We ran PBEsol on Pr2O2Se in P-3m1 and found that its density of states N(E) averaged over approximately EF ± 0.2 eV is 2.587 states/eV per atom, its spin polarization around the Fermi energy is 100 % and its maximum spin magnetic moment on a single atom is 1.855 μB.

We ran HSE06+D3(BJ) on C8O4Te2 in Pca2_1 and found that its calculated band gap is 2.04 eV.

We ran evGW0@r2SCAN on InAlP2 in P3m1 (in the InAlAs2 lattice) and found that its calculated band gap is 1.93 eV. Experimentally, In0.5Al0.5P (zincblende random alloy, F-43m) has a smallest direct gap of 2.6 eV (film, low-temperature optical absorption).

When Fe6Co2Pt3Ni in Amm2 (+2.25% equibiaxial strain in (100), other strain components zero) is calculated with PBEsol, the mean nearest-neighbour distance is 2.530 Å, the minimum first-shell distance around Fe is 2.448 Å and the largest Fe–ligand distance in the first coordination shell is 2.919 Å.

We ran r2SCAN on TiZnAl in P63/mmc (+2% uniaxial strain along [1-100]) and found that its V/N is 15.5 Å3/atom.

We ran HSE12 on NiSe2 in C2/m (+2.4% biaxial strain in the (001) plane) and found that its calculated band gap is 0.00 eV.

We ran r2SCAN+D3(BJ) on GaAl2As3 in P3m1 (+3.6% equibiaxial strain in (0001), other strain components zero) and found that its hole eff. mass (directional harmonic avg.) is 0.192 mₑ.

When KScHf2O6 in P4/mmm (P = 6 GPa) is calculated with r2SCAN, the V/N is 12.7 Å3/atom.